DFT results

Compound, Space group, System, Theory, Remark, Result, experiment
rubidium titanium bromide (RbTiBr3), P63/mmc, -2.4% biaxial strain in the (11-20) plane, OFR2, -, electronic DOS in a window of about ±0.2 eV centered on the Fermi energy 0.435 states/eV per atom, -
Ag2HgPbS2Te2, C2, -2% uniaxial strain along [010], HSE, doubtful, calculated smallest valence-to-conduction band gap at the same k-point 0.268 eV, -
strontium manganese zinc phosphide (SrMnZnP), P4/nmm, -, GGA-PBEsol, without LO-TO splitting, ω_max(Γ) 407 cm⁻¹, -
CsCl-type CaTe, -, -, r2SCAN50, -, calculated smallest valence-to-conduction band gap at the same k-point 2.484 eV, -
AgCuCl6, R-3, -, vdW-DF3-opt2, -, formation energy per atom -0.39 eV atom⁻¹, -
La6Bi3PTe2, C2/m, -, GGA-PBEsol, -, formation energy per atom -1.33 eV atom⁻¹, -
sodium niobium oxide (Na3NbO8), I-42m, -, r²SCAN, doubtful, harmonic mean of the directional hole effective masses 4.862 mₑ, -
Au3NbSeTe3, R3m, -, GGA-PBEsol, doubtful, direction-averaged optical dielectric constant 10.74; mean long-wavelength refractive index 3.277, -
MnCr2O8, P-3, spins up-up-down, r2SCAN+rVV10, -, net magnetization 0.09 Bohr magnetons per atom, -
CaZr2Pt3 intermetallic, P4/mmm, -, PET-OMat-S (machine-learned potential), -, polycrystalline shear modulus in the Voigt-Reuss-Hill approximation 33.05 GPa; VRH-averaged elastic modulus E 89.94 GPa; c11 145.8 GPa; c12 94.84 GPa; c13 78.07 GPa; c33 176.5 GPa, -
zirconium vanadium boride (Zr2V2B3), C2/m, -, GGA-PBEsol, -, electronic DOS in a window of about ±0.2 eV centered on the Fermi energy 0.659 states/eV per atom, -
MnPd4Cu, P-1, -, HSE12s, -, calculated bandgap energy 0.00 eV, -
Ta7CrAu4 intermetallic, I4mm, -, r²SCAN, -, average volume per atom 17.2 Å3/atom, -
Zn3PbTe4, Pm-3m, -, MACE-MPA-0 (machine-learned potential), without LO-TO splitting, ω_max(Γ) 137 cm⁻¹, -
Au3In intermetallic, I4/mmm, -, optB86b-vdW, -, average volume per atom 18.4 Å3/atom, Au3In (Pmmn): volume 17.98 Å³/atom (diffraction)
CaY3Al8 intermetallic, R3m, -3% biaxial strain in the (0001) plane, r²SCAN, -, electronic DOS in a window of about ±0.4 eV centered on the Fermi energy 0.492 states/eV per atom; energy difference ΔE with respect to the unstrained lattice 20.17 meV atom⁻¹; half-trace of the in-plane stress tensor (compression negative) -5.632 GPa, -
TiAl3-type Pd3In, -, +1.5% uniaxial strain along [100], r²SCAN, -, calculated bandgap energy 0.00 eV, -
zirconium titanium selenide (ZrTi2Se6), P-31m, -, HSE06+D3(BJ), doubtful: it includes the strain energy of another functional's geometry, formation energy per atom -1.34 eV atom⁻¹, -
scandium cobalt antimonide (Sc5Co4Sb), P4/mmm, no spin, r²SCAN, -, average volume per atom 16.6 Å3/atom, -
WCo2 intermetallic, C2/m, -, WC, -, calculated bandgap energy 0.00 eV, -
rh-In2O3, -, +4.5% shear strain between [1-100] and [11-20], GGA-PBEsol, doubtful, harmonic mean of the directional hole effective masses 1.484 mₑ, -
PtMoO4, P-1, -, PBEsol+DMFT, -, long-time d-shell moment in the paramagnet (maximum over sites) 0.274 μ_B; maximum equal-time d-shell moment 1.627 μ_B; effective mass enhancement 1.262, -
calcium carbide (CaC2), I4/mmm, "-3.6% biaxial strain in the (110) plane, other dimensions held", GGA-PBEsol, -, average nearest-neighbor distance ⟨dNN⟩ 1.647 Å; shortest Ca nearest-neighbour distance 2.431 Å; longest Ca bond length in the first coordination shell 2.776 Å, -
vanadium bismuth oxide (V2Bi5O12), C2/m, spins ferromagnetic, WC, -, conduction-band effective mass 2.44 mₑ, -